DFT results

* B4N3P (#215): DFT-r2SCAN (remark: without LO-TO splitting) ω_max(Γ) 1191 cm⁻¹
* RuCuAl2 (P4/mmm), -2% biaxial strain in the (100) plane: DFT-PBEsol (remark: without LO-TO splitting) ω_max(Γ) 444 cm⁻¹
* B2 MgAg (Pm-3m): DFT-PBEsol (remark: without LO-TO splitting) ω_max(Γ) 210 cm⁻¹
* ZnMg2O3 (#164), biaxially strained by -2% in the (0001) plane: rigid-ion Morse (force field) (remark: without LO-TO splitting) ω_max(Γ) 737 cm⁻¹
* ordered AlAs0.5Sb0.5 (#115): PET-MAD-S 1.6 (machine-learned potential) (remark: without LO-TO splitting) ω_max(Γ) 357 cm⁻¹
* CoScLiH5 (#129), biaxially strained by +1.5% in the (001) plane: PET-OMat-S (machine-learned potential) (remark: without LO-TO splitting) ω_max(Γ) 1758 cm⁻¹
* Ga5P2As2Sb (I-4m2): DFT (LDA) (remark: without LO-TO splitting) ω_max(Γ) 357 cm⁻¹
* magnesium germanium nitride (#46): PET-OMat-S (machine-learned potential) (remark: without LO-TO splitting) ω_max(Γ) 854 cm⁻¹
* Be (P63/mmc), -0.8% biaxial strain in the (0001) plane: DFT-PBEsol (remark: without LO-TO splitting) ω_max(Γ) 710 cm⁻¹
* MoCo2 (Fd-3m): PET-OMat-S (machine-learned potential) (remark: without LO-TO splitting) ω_max(Γ) 394 cm⁻¹
* YSi2NbO8 (#119): MACE-MPA-0 (machine-learned potential) (remark: without LO-TO splitting) ω_max(Γ) 994 cm⁻¹
* ordered W0.5Mo0.5N (#164): MACE-MPA-0 (machine-learned potential) (remark: without LO-TO splitting) ω_max(Γ) 633 cm⁻¹
* magnesia (#186): MACE-MPA-0+D3(BJ) (machine-learned potential) (remark: without LO-TO splitting) ω_max(Γ) 630 cm⁻¹ [lab value: MgO (rocksalt, Fm-3m): highest zone-centre phonon 396.5 cm⁻¹ (single crystal, 295 K, infrared reflectance)]
* ordered Zr0.5Ti0.5O2 (#65), [100]–[010] shear strain: +1.5%: PET-OMAD-S (machine-learned potential) (remark: without LO-TO splitting) ω_max(Γ) 772 cm⁻¹ [lab value: unstrained Zr0.5Ti0.5O2 (zirconium titanate, Zr/Ti disordered, Pbcn): highest zone-centre phonon 790 cm⁻¹ (powder, Raman spectroscopy)]
* P-gold monobromide: MACE-MPA-0+D3(BJ) (machine-learned potential) (remark: without LO-TO splitting) ω_max(Γ) 243 cm⁻¹
* CaSrHf2O6 (P4/mmm), at 3 GPa: DFT-PBE (remark: without LO-TO splitting) ω_max(Γ) 825 cm⁻¹
* ordered CdS0.5Se0.5 (#31): revPBE (remark: without LO-TO splitting) ω_max(Γ) 256 cm⁻¹
* titanium monosilicide (#65), biaxially strained by +1.5% in the (001) plane: DFT-r2SCAN (remark: without LO-TO splitting) ω_max(Γ) 362 cm⁻¹
* WTiIr2Co4 (Amm2): PET-OMat-S (machine-learned potential) (remark: without LO-TO splitting) ω_max(Γ) 286 cm⁻¹
* wurtzite aluminium nitride, at p = 6 GPa: r²SCAN+D4 (remark: without LO-TO splitting) ω_max(Γ) 767 cm⁻¹ [lab value: AlN (F-43m): highest zone-centre phonon 646 cm⁻¹ (film, infrared spectroscopic ellipsometry)]
* BTaC2 (#160): DFT-PBE (remark: without LO-TO splitting) ω_max(Γ) 796 cm⁻¹
* CsCl-type HgLi (#221): PET-OMat-S (machine-learned potential) (remark: without LO-TO splitting) ω_max(Γ) 244 cm⁻¹
* rock-salt titanium mononitride, -1% uniaxial strain parallel to [001]: PW91 (remark: without LO-TO splitting) ω_max(Γ) 534 cm⁻¹
* Rh2Pb2O5 (#123): MACE-MPA-0 (machine-learned potential) (remark: without LO-TO splitting) ω_max(Γ) 601 cm⁻¹
* hcp metallic rhodium (#194): WC (remark: without LO-TO splitting) ω_max(Γ) 245 cm⁻¹
* Ru2TaTi (#123): DFT-r2SCAN (remark: without LO-TO splitting) ω_max(Γ) 271 cm⁻¹
* cubic zinc telluride: DFT-PBE (remark: without LO-TO splitting) ω_max(Γ) 169 cm⁻¹ [lab value: highest zone-centre phonon 177 cm⁻¹ (zinc blende, single crystal, 300 K, off-resonance Raman)]
* MoSSe, two-dimensional crystal: PW91 (remark: without LO-TO splitting) ω_max(Γ) 369 cm⁻¹
* BaAgBi (P63/mmc): DFT-r2SCAN (remark: without LO-TO splitting) ω_max(Γ) 122 cm⁻¹
* MoSe2, sheet: RPBE (remark: without LO-TO splitting) ω_max(Γ) 328 cm⁻¹
* Cu3Au-type SnPt3: DFT-r2SCAN (remark: without LO-TO splitting) ω_max(Γ) 171 cm⁻¹
* CsCl-type caesium bromide: DFT-PBEsol (remark: without LO-TO splitting) ω_max(Γ) 69 cm⁻¹ [lab value: highest zone-centre phonon 76.39 cm⁻¹ (measured phonon dispersion)]